Formula	Space group	Case	Theory	Volume [Å³/atom]	measured
CoRuWTe6	P-1	-	r2SCAN+rVV10	24	-
ZrSe3	P21/m	-	r2SCAN+rVV10	24	volume = 23.89 Å³/atom (diffraction)
TaScGe	I4/mmm	-	r²SCAN	19	-
Sc2O3	R-3c	-	r²SCAN	12	Sc2O3 (Ia-3): volume = 11.96 Å³/atom (diffraction)
WY2N4	Fd-3m	non-spin-polarized	r²SCAN	14	-
WPdCa2O6	P21/c	-	r²SCAN	12	-
Bi2O3	R3	-	r²SCAN	23	Bi2O3 (P-421c): volume = 16.91 Å³/atom (diffraction)
Pd5C3Bi	C2	-	r2SCAN+rVV10	14	-
IrY2O5	P-4m2	-	r²SCAN	13	-
ZnTaN2	R-3m	-	r²SCAN	13	-
Al2Nb3C	P4132	-	r²SCAN	15	-
La3ScGe3	C2	-	r²SCAN	27	-